| Compound | Space group | System | experiment | Theory | Remark | V/N [Å3/atom] |
|---|---|---|---|---|---|---|
| ordered Cd₀.₅Zn₀.₅Se | R3m | biaxial ε∥ = -1%, (0001) plane | - | HSE | - | 25.7 |
| 1T-SnSe2 | P-3m1 | - | volume = 25.64 Å³/atom (diffraction) | DFT-LDA | doubtful: it relaxed to a cell whose proportions differ from the given one's by over 8% | 24.9 |
| MgB₂SeS₃ | Cm | biaxial ε∥ = +2.25%, (100) plane | - | PET-OMat-S+D3(BJ) (machine-learned potential) | - | 17.8 |
| In₄Al₂AsPSb₄ | C2 | external pressure of 3 GPa | - | DFT-LDA | - | 28.0 |
| CN₂OS₂ | P2₁2₁2₁ | - | - | PBEsol+D3 | doubtful: it relaxed to a cell whose proportions differ from the given one's by over 8% | 15.1 |
| TaRh₂Al | P4/mmm | - | - | PET-OMat-S (machine-learned potential) | - | 14.7 |
| TaNb₆Pd | Pm3̄ | - | - | GGA-PBEsol | - | 17.4 |
| ordered Mg₀.₂Cd₀.₆Hg₀.₂Te | R3m | - | - | r²SCAN | - | 35.0 |
| TiNbPtAl₃ | Amm2 | - | - | HSEsol | - | 15.2 |
| ordered Si₀.₅Ge₀.₁₂₅Sn₀.₃₇₅ | Cmm2 | biaxial ε∥ = +3%, (001) plane | - | r²SCAN | - | 26.4 |
| RhAl | P2/m | - | - | MACE-MPA-0 (machine-learned potential) | - | 14.0 |
| Au₂TiAl | P4/mmm | - | - | MS1 | - | 16.2 |